CdHgAsCl [P3m1, trigonal] by PBE => mean atomic volume 31.8 A^3/atom
Fe₂CoAu [P4/mmm, tetragonal], under biaxial strain of -4.5% in the (110) plane by PBE => mean atomic volume 12.6 A^3/atom
Al2B4N3P3 [Amm2] by PET-OMAD-S+D3(BJ) (machine-learned potential) => mean atomic volume 12.5 A^3/atom
TiTaC₂ [R3̄m, rhombohedral] by PBEsol => mean atomic volume 10.5 A^3/atom
TiW₂Si₂C₅ [R3m, rhombohedral] by MS2 => mean atomic volume 11.8 A^3/atom
ordered Hf₀.₅Zr₀.₅Cl₃ [P312, trigonal], at 3 gigapascals by LDA => mean atomic volume 20.1 A^3/atom
Bi₃SbSeTe₅ [Cm, monoclinic] by GFN1-xTB (tight binding) => mean atomic volume 29.6 A^3/atom
MnGe₃S₂Se₂ [Imm2, orthorhombic] by MACE-MPA-0 (machine-learned potential) => mean atomic volume 20.8 A^3/atom
FePd₃Cu₃Al [P4̄m2, tetragonal], under biaxial strain of +2.4% in the (001) plane by PBEsol => mean atomic volume 13.2 A^3/atom
TiSiC2 [P3m1], -1.2% biaxial strain in the (0001) plane by LDA => mean atomic volume 11.1 A^3/atom
Ti3Co2Ni2Si5 [Pmm2] by MACE-MPA-0 (machine-learned potential) => mean atomic volume 14.1 A^3/atom
Pd2Si [P-62m], at 2.5 GPa by PET-OMat-S (machine-learned potential) => mean atomic volume 14.2 A^3/atom [experiment: Pd2Si (P-62m) at ambient pressure: volume 13.94 Å³/atom (diffraction)]